Calculated properties

CsRbPdCl6 [F-43m]
functional: GGA-PBEsol
Hill shear modulus: 7.16 GPa
Young's modulus E in the Hill approximation: 18.07 GPa
highest Γ-point phonon frequency of the simulation cell: 340.1 cm⁻¹
alloy formation enthalpy from the Fm-3m parent compounds Rb2PdCl6 and Cs2PdCl6: 2.611 meV atom⁻¹
νH: 0.262
polycrystalline P-wave velocity: 2.498 km s⁻¹

Hf2Zr2TiWN6 [C2]
functional: GGA-PBE
electronic DOS in a window of about ±0.4 eV centered on the Fermi energy: 0.377 states/eV per atom
alloy formation enthalpy from the Imm2 parent compounds HfZrTiN3 and HfZrWN3: -10.14 meV atom⁻¹

RuNiSi4 [C2/m]
functional: PET-OMat-S (machine-learned potential)
remark: without LO-TO splitting
top zone-centre optical mode: 399 cm⁻¹

Ni2GeSi [P21]
functional: GGA-PBE
remark: doubtful: it includes the strain energy of another functional's geometry
formation energy per atom: -0.22 eV atom⁻¹

CeHfO4 [P4/mmm]
functional: r2SCAN meta-GGA
remark: doubtful: it includes the strain energy of another functional's geometry
alloy formation enthalpy from the Fm-3m parent compounds CeO2 and HfO2: 66.35 meV atom⁻¹

Th2S3-type Ti2O3 [Pnma], (001) face, 16.4 Å film
functional: GGA-PBE
mean distance to the closest neighbouring atom: 2.013 Å
film thickness (nucleus to nucleus): 15.51 Å
separation of the closest pair of atoms: 1.858 Å

CaMgTe2 [P3m1]
functional: LAK
computed E_gap: 3.06 eV

ZrSiO4 [I41/amd], (110) surface, 7.0 Å film
functional: HSE06@PBE
computed E_gap: 6.30 eV
measured: bulk ZrSiO4 (I41/amd): band gap 7.1 eV (estimate from synchrotron-excited luminescence spectra)